DFT results

When CdIn (space group Pmmn) is calculated with PBEsol, the mean atomic volume is 23 Å3/atom.
Experiment gives LiNbO2 (P63/mmc) a volume of 9.66 Å³/atom (diffraction). We ran CHGNet 0.3.0 (machine-learned potential) on lithium niobite (space group P6_3/mmc, hexagonal) and found that its mean atomic volume is 10 Å3/atom.
When InGa2N3 (indium gallium nitride) (space group P6_3mc, hexagonal) (+2% [11-20] uniaxial strain) is calculated with GFN1-xTB (tight binding), the mean atomic volume is 14 Å3/atom.
Experiment gives unstrained BaTiO3 (Pm-3m) a volume of 12.89 Å³/atom (diffraction). We ran PBE on cubic barium metatitanate (space group Pm-3m, cubic) (-2.4% [110] uniaxial strain) and found that its mean atomic volume is 13 Å3/atom.
When InSc2N3 (space group Immm) is calculated with PBEsol, the mean atomic volume is 12 Å3/atom.
When Zr4CBi4 (space group I4/mmm, tetragonal) is calculated with MACE-MPA-0 (machine-learned potential), the mean atomic volume is 32 Å3/atom.
Experiment gives SiC (R3m) a volume of 10.36 Å³/atom (diffraction). When carborundum (space group P3m1, trigonal) is calculated with PBE, the mean atomic volume is 11 Å3/atom.
When Pt4GeSi3 (space group Pm, monoclinic) is calculated with PBEsol, the mean atomic volume is 15 Å3/atom.